Simulation summary

With PET-OMat-S (machine-learned potential), we obtain for a scandium dopant on a gallium site in ZnGa2O4 spinel (1-in-8 replacement) a substitution energy E_sub of -3.7 eV.
Calculations on a neutral zinc-on-indium antisite defect (site 1 of 3) in MgLa2Zn3In4 (#115) (30-atom supercell, referenced to the pure elements) with HSE06 hybrid DFT (remark: doubtful: it includes the strain energy of another functional's geometry) yield an energy of formation of 0.2 eV.
Calculations on InGa7 (#139) with RPA@r2SCAN (remark: doubtful: the cell and its end members may not have kept one structure) yield a mixing energy relative to In and Ga in the I4/mmm structure of 28.29 meV/atom.
Calculations on a palladium dopant on a copper site in MgHfCu4 (#216) (1-in-16 replacement) with r2SCAN meta-GGA yield a substitution energy E_sub of -0.7 eV.
Calculations on a ruthenium dopant on an iridium site in La5Ir2O12 (#12) (1-in-4 replacement) with HSE06 hybrid DFT (remark: doubtful: the cell isn't fully relaxed) yield a D(E) averaged from about 0.4 eV below to about 0.4 eV above EF of 0.004 states/eV per atom, a total spin magnetic moment of the cell of 1 Bohr magnetons and a largest local magnetic moment (spin contribution) of 1.270 Bohr magnetons.
Calculations on the (100) surface of Ta8Pt (I4/mmm) (14.4 Å film) with r2SCAN+SOC (remark: doubtful: it includes the strain energy of another functional's geometry) yield an E_surf of 3.3 J/m^2.
As measured, undoped YNbO4 (monoclinic fergusonite, C2/c) has a band gap of 4.56 eV (powder, 300 K, diffuse reflectance). With r2SCAN+rVV10, we obtain for Ir substituting for Nb in tetragonal YNbO4 (I41/a) (1 in 8) a calculated widest band gap in the vicinity of the Fermi level of 1.543 eV and a calculated energy gap between occupied and unoccupied states of 1.543 eV.
With HSE06 hybrid DFT, we obtain for Rb2TeCl2Br4(101) surface (#87) (t_film = 12.2 Å) a calculated electronic band gap of 3.1 eV.
With r2SCAN meta-GGA, we obtain for a (11-20) film of Ru2Co2NiAl5 (about 8 Å thick (on the ordered crystal's own axes), with Si for the outermost Al) a D(E) averaged from about 0.2 eV below to about 0.2 eV above EF of 0.387 states/eV per atom and a spin polarization near the Fermi level of 1.85 %.
With N12, we obtain for the (11-20) surface of PbGeTeO6 (P312) (5.1 Å film) an E_vac − E_CBM of 3.7 eV.
With r2SCAN meta-GGA, we obtain for W2Ti3V3Si8 (Pmm2) a unit-cell edge length a of 2.983 Å, a unit-cell edge length b of 7.924 Å and a lattice constant c of 9.506 Å.
With HSE06 hybrid DFT, we obtain for a (100)-oriented film of IrCu (≈11-Å-thick layer, film plane {111} in the underlying cubic frame, outermost Cu exchanged for Pt) a D(E) averaged from about 0.2 eV below to about 0.2 eV above EF of 0.749 states/eV per atom.
Calculations on TaNbVW (#216) with PET-OMat-S (machine-learned potential) (remark: without LO-TO splitting) yield a highest optical phonon frequency at Γ of 230 1/cm.
Calculations on the (100) surface of PtZn3 (Pmmn) (6.5 Å film) with r2SCAN meta-GGA (remark: doubtful) yield a WF of 4.7 eV.
With r2SCAN meta-GGA, we obtain for Mg2CdHgTeSe3 (#1) a theoretical density of 5.153 g/cm³, a mean nearest-neighbour distance of 2.623 Å, a unit-cell edge length a of 6.156 Å, a unit-cell edge length b of 6.158 Å, a lattice constant c of 7.542 Å and an average distance between Te and its 4 nearest neighbours of 2.786 Å.
Measurements on MoTe2 (1T', P21/m) find an optical gap of 0.06 eV (monolayer, mechanically exfoliated, approximate, FTIR absorption). With DFT-LDA, we obtain for monoclinic MoTe2 a calculated electronic band gap of 0.0 eV.
Calculations on P substituting for N (site 2 of 4) in In2GaAl3N6 (R3) (1 in 24) with HSE06 hybrid DFT yield a calculated widest band gap in the vicinity of the Fermi level of 2.325 eV and a calculated energy gap between occupied and unoccupied states of 2.325 eV.
With DFT-LDA, we obtain for a neutral Ag-on-P antisite (site 1 of 3) in Sr2AgCu3P4 (P-4m2) (30-atom cell, from the pure elements) (remark: doubtful: it includes the strain energy of another functional's geometry) an energy of formation of 0.4 eV.
Calculations on Ti10PdPt (#12) with r2SCAN meta-GGA (remark: doubtful: the cell and its end members may not have kept one structure) yield an energy relative to the composition-weighted average of Ti5Pd and Ti5Pt in their Cmmm forms of -2.445 meV/atom.
Calculations on SrAgCrSe3 (#11) with GGA-PBEsol yield a largest local magnetic moment (spin contribution) of 2.910 Bohr magnetons.
With HISS+SOC, we obtain for NaCa3Bi2H(100) surface (#71) (t_film = 6.9 Å) a WF of 3.4 eV.
Calculations on a neutral carbon-on-boron antisite defect in LaB2C (#166) (48-atom supercell) with HSE06 hybrid DFT yield a D(E) averaged from about 0.4 eV below to about 0.4 eV above EF of 0.217 states/eV per atom.
With DFT-LDA, we obtain for a neutral tellurium-on-selenium antisite defect (site 2 of 3) in TaWSe3Te (#44) (24-atom supercell) a D(E) averaged from about 0.4 eV below to about 0.4 eV above EF of 0.494 states/eV per atom.
With GGA-PBEsol, we obtain for Pt2ZnGa2 (P4/mbm) a single-crystal elastic constant C33 of 176.2 GPa, a single-crystal elastic constant C44 of 66.56 GPa, a ν_VRH of 0.373, a polycrystalline longitudinal sound velocity of 4.146 km/s, a transverse acoustic velocity vT in polycrystalline form of 1.863 km/s and a θD from elastic constants of 251.3 K.